DFT results

| crystal | space group | system | measured | functional | remark | result |
|---|---|---|---|---|---|---|
| (110) As₄S₄ surface | C2/c | - | - | r2SCAN+rVV10 | - | surface energy 0.16 J/m2 |
| ZrMoMn | Imma | - | - | r2SCAN meta-GGA | - | ratio of the second-greatest to the greatest of the three principal plasma energies 0.92; share of sunlight that a flat surface absorbs 37 %; transmittance of daylight through a film 200 nm thick 0.00 %; plasmonic quality −ε1/ε2 at 555 nm 0.06; reflectance at 555 nm 60 %; contrast of the reflectance between polarisations at 555 nm 6 points |
| Zn2AuF5 | Cmcm | - | - | r2SCAN0 | without LO-TO splitting | highest zone-center phonon frequency 500 cm-1 |
| Ba₂YInTe₅ | Cmc2₁ | - | band gap = 1.36 eV (powder, diffuse reflectance) | DD-RSH-CAM with spin-orbit coupling | - | calculated band gap 1.48 eV |
| CdSiAsP | Cc | carriers: holes | - | a model fitted to full electron-phonon transport (PBEsol, on bands fitted to HSE06's, with spin-orbit coupling) | - | best power factor with holes, as a mean over directions, by a model fitted to full matrix elements 13 μW/(cm K²) |
| ordered Ba₀.₅Sr₀.₅O₂ | C2/m | - | - | r2SCAN+rVV10 | - | net magnetic moment 0.00 μB/atom |
| Pr₂Cd₅ | Ibam | - | - | r2SCAN meta-GGA | - | width of the hyperbolic range of photon energy 0.00 eV; chroma C* 4; lightness L* 77; redness a* 0.00; yellowness b* -4; least plasma energy over polarisations 2.50 eV |
| Bi₂TeS₂ | R3̄m | - | - | HSE06+D3 | - | volume 27.4 Å³/atom |
| Ga₃SiCN₃ | Pm | - | - | r2SCAN+rVV10 | - | shear modulus 132 GPa; Young's modulus 328 GPa |
| MoBe | Pm3̄m | - | - | r2SCAN meta-GGA | - | density 7.32 g/cm³; energy above competing phases 485 meV/atom; cohesive energy 4.48 eV/atom; states at Fermi level 0.82 per eV per atom |
| NdCu3Fe4O12 | Im-3 | gap: HSE06, wavelength: 248, period: 100, width: 30, height: 100 | - | Meep, on r2SCAN+U with the gap of HSE06 | - | wire-grid extinction ratio at 248 nm 29.4 dB; wire-grid transmittance at 248 nm 54 % |
| (113) PaRhAl₅ surface | P4/mmm | - | - | r2SCAN meta-GGA | - | surface energy 1.71 J/m2 |